Computed values

[MACE-MPA-0 (machine-learned potential)] YAgO2 [P6_3/mmc]: formation energy = -2.40 eV per atom
[DFT (LDA)] MgRuAs2 [R3m], on the lattice of MgRuP2: theoretical band gap = 0.00 eV
[DFT-PBE] gold (Au): bulk modulus = 141 GPa; vs measured: bulk modulus = 173 GPa (fcc, 293 K, adiabatic, from elastic moduli)
[DFT-r2SCAN] boron antimonide (BSb), isolated sheet, +2% biaxial strain in its plane (remark: without LO-TO splitting): highest zone-center phonon = 668 cm⁻¹
[DFT-PBE] Zn2Mn2SeTe3 [P3m1]: formation energy = -0.17 eV per atom
[DFT-PBE] Li2FeCo3O8 [R3m]: volume = 9.4 Å³ per atom
[DFT-PBE] Fe6CoPt [P4/mmm], -0.5% biaxial strain in the (001) plane: magnetic moment = 2.25 μB per atom
[rev-vdW-DF2] Cu3Au-type MnPt3: volume = 14.9 Å³ per atom; vs measured: volume = 14.83 Å³/atom (diffraction)